Computed values

formula & symmetry & system & method & remark & result & observed \\
\hline
ZrIrAs & P31m & neutral As-on-Ir antisite, 27-atom cell & HISS & - & DOS near E$_{F}$ (about ±0.4 eV) 0.318 states/eV per atom & - \\
Sr$_{2}$MgAu$_{4}$Ge$_{3}$ & C222, #21 & Sn$_\text{Ge}$ center (4-fold site), 1-in-9 replacement & r2SCAN+D3(BJ) & - & DOS near E$_{F}$ (about ±0.4 eV) 0.385 states/eV per atom & - \\
Ti$_{3}$W$_{5}$ & C2/m, #12 & V$_\text{W}^{0}$ center (next to 2 Ti and 12 W), 24-atom supercell & HSE06 & - & DOS near E$_{F}$ (about ±0.4 eV) 0.825 states/eV per atom & - \\
HfCuZn & P$\bar{6}$m2, #187 & - & r2SCAN+SOC & - & DOS near E$_{F}$ (about ±0.4 eV) 0.696 states/eV per atom & - \\
famatinite Cu$_{3}$SbS$_{4}$ & - & - & PBEsol & - & DOS near E$_{F}$ (about ±0.4 eV) 0.335 states/eV per atom & - \\
D019 MoCo$_{3}$ & - & - & PBEsol+SOC & - & DOS near E$_{F}$ (about ±0.4 eV) 0.963 states/eV per atom; maximum atom-resolved spin moment 0.369 μ_B; maximum absolute site-resolved orbital moment m$_{orb}$ 0.013 μ_B & - \\
Sc$_{5}$As$_{4}$Se & C2/m, #12 & - & r2SCAN+SOC & - & DOS near E$_{F}$ (about ±0.4 eV) 0.224 states/eV per atom & - \\
Hf2Zr7 & P-62m & Ti substituting for Hf, 1 in 6 & PBEsol & - & DOS near E$_{F}$ (about ±0.4 eV) 1.147 states/eV per atom & - \\
Y$_{2}$Ir$_{3}$PdGa$_{4}$ & C222, #21 & Ru$_\text{Ir}$ center (4-fold site), 1-in-9 replacement & r2SCAN & - & DOS near E$_{F}$ (about ±0.4 eV) 0.513 states/eV per atom & - \\
MgCu$_{4}$Bi & F$\bar{4}$3m, #216 & - & LDA & doubtful & DOS near E$_{F}$ (about ±0.4 eV) 0.338 states/eV per atom & - \\
CsCl-type CoSi & Pm$\bar{3}$m, #221 & Pd$_\text{Co}$ center, 1-in-16 replacement & WC & - & DOS near E$_{F}$ (about ±0.4 eV) 0.689 states/eV per atom; degree of spin polarisation around E$_{F}$ -32.41 %; maximum atom-resolved spin moment 0.503 μ_B & - \\
CaMgLa$_{4}$Zn$_{6}$ & I4/mmm, #139 & - & r2SCAN+D3(BJ) & - & DOS near E$_{F}$ (about ±0.4 eV) 0.754 states/eV per atom; ΔE$_{mix}$ vs. P4/mmm CaLa$_{2}$Zn$_{3}$ and P4/mmm MgLa$_{2}$Zn$_{3}$ -3.999 meV atom⁻¹ & - \\
Co$_{5}$NiS$_{8}$ & I$\bar{4}$m2, #119 & Ni$_\text{S}^{0}$ center (next to 3 Co and 1 Ni), 28-atom supercell & PBEsol & - & DOS near E$_{F}$ (about ±0.4 eV) 0.771 states/eV per atom & - \\
TiMo$_{3}$Ga$_{2}$C$_{2}$ & P3m1, #156 & V$_\text{Ga}^{0}$ center (next to 6 Ga and 6 Mo), 32-atom supercell & r2SCAN+SOC & - & DOS near E$_{F}$ (about ±0.4 eV) 0.460 states/eV per atom & - \\
La3Pd2Ni7 & C2/m & Au substituting for Pd, 1 in 6 & r2SCAN+rVV10 & - & DOS near E$_{F}$ (about ±0.4 eV) 0.728 states/eV per atom & - \\
KRbNbBr2I4 & C2 & - & PBEsol & - & DOS near E$_{F}$ (about ±0.4 eV) 0.733 states/eV per atom; ΔE$_{mix}$ vs. C2/m Rb$_{2}$NbBr$_{2}$I$_{4}$ and C2/m K$_{2}$NbBr$_{2}$I$_{4}$ 0.714 meV atom⁻¹ & - \\
CdCu$_{11}$As$_{4}$S$_{12}$Se$_{4}$ & Cm, #8 & - & HISS & - & DOS near E$_{F}$ (about ±0.4 eV) 0.144 states/eV per atom & - \\
Pt3AgCu4 & Pmm2 & - & optPBE-vdW & - & DOS near E$_{F}$ (about ±0.4 eV) 0.546 states/eV per atom & - \\
Mg$_{2}$ScAu$_{4}$Al & R$\bar{3}$m, #166 & V$_\text{Sc}^{0}$ center, 32-atom supercell & HSE06 & - & DOS near E$_{F}$ (about ±0.4 eV) 0.319 states/eV per atom & - \\
L10 NiPt & P4/mmm, #123 & - & LDA & - & DOS near E$_{F}$ (about ±0.4 eV) 1.748 states/eV per atom; degree of spin polarisation around E$_{F}$ -19.06 %; maximum atom-resolved spin moment 0.462 μ_B & Ni0.5Pt0.5 (alloy, Fm-3m): ordered moment 0.28 μB (for Ni, magnetic diffuse neutron scattering) \\
HfTaNb$_{2}$C$_{4}$ & R3m, #160 & P$_\text{C}$ center (next to 3 Hf and 3 Nb), 1-in-16 replacement & SCAN+rVV10 & - & DOS near E$_{F}$ (about ±0.4 eV) 0.269 states/eV per atom & - \\
ordered CaAg$_{2}$Sn$_{1.5}$Ge$_{0.5}$ & Amm2, #38 & - & PBEsol & - & DOS near E$_{F}$ (about ±0.4 eV) 0.350 states/eV per atom; ΔE$_{mix}$ vs. I4/mmm CaAg$_{2}$Ge$_{2}$ and I4/mmm CaAg$_{2}$Sn$_{2}$ 3.386 meV atom⁻¹ & - \\
Fe$_{5}$Co$_{3}$ & R$\bar{3}$m, #166 & - & PBEsol & - & DOS near E$_{F}$ (about ±0.4 eV) 0.682 states/eV per atom; degree of spin polarisation around E$_{F}$ -34.26 %; maximum atom-resolved spin moment 2.741 μ_B & - \\
Ca$_{3}$LaTi$_{4}$O$_{12}$ & Pm, #6 & Hf$_\text{Ti}$ center (site 2 of 2), 1-in-8 replacement & SG4 & - & DOS near E$_{F}$ (about ±0.4 eV) 0.227 states/eV per atom & - \\